Calculated properties

crystal  space group  system  theory  remark  result  lab value
RaCd2Sb2  P-3m1  -  r2SCAN  -  lowest zone-center optical phonon frequency (negative if imaginary) 39.98 cm⁻¹  -
TiSr2O3F2  P4/nmm, tetragonal  -  SevenNet-l3i5 (machine-learned potential)  without LO-TO splitting  highest-frequency Γ mode without LO–TO splitting 855 cm⁻¹  -
HfTi4Mn  C2/m  -2.4% biaxial strain in the (001) plane  HSE06  -  electronic DOS in a window of about ±0.2 eV centered on the Fermi energy 0.447 states/eV per atom; energy relative to the unstrained structure 18.71 meV per atom; average in-plane normal stress (+ tensile, − compressive) -7.681 GPa  -
rock-salt CaO  -  +0.8% biaxial strain in the (111) plane  rigid-ion Morse (force field)  -  energy relative to the unstrained structure 0.969 meV per atom; average in-plane normal stress (+ tensile, − compressive) 1.413 GPa  -
scheelite-type MoBaO4  I4_1/a, tetragonal  +2.4% uniaxial strain along [100], other dimensions held  mBJ  -  calculated smallest valence-to-conduction band gap at the same k-point 4.717 eV  unstrained MoBaO4 (scheelite, I41/a): optical gap = 4.5 eV (powder, ball-milled 5 h at 500 rpm, crystallite size 24 nm, UV-Vis absorption)
PdY  Cmcm, orthorhombic  -2.4% uniaxial strain along [010]  HSE03  -  lowest zone-center optical phonon frequency (negative if imaginary) 91.30 cm⁻¹  -
ZnPbHgSnS4  Pmm2  -  MS0  doubtful: it includes the strain energy of another functional's geometry  ΔH_mix relative to Pb2HgSnS4 (Pmm2) and Zn2HgSnS4 (Pmm2) 30.31 meV per atom  -
ringwoodite (Mg2SiO4)  -  -1.2% biaxial strain in the (001) plane  PBEsol  without LO-TO splitting  highest-frequency Γ mode without LO–TO splitting 822 cm⁻¹  unstrained Mg2SiO4 (spinel, Fd-3m): highest zone-centre phonon = 837 cm⁻¹ (powder, micro-Raman)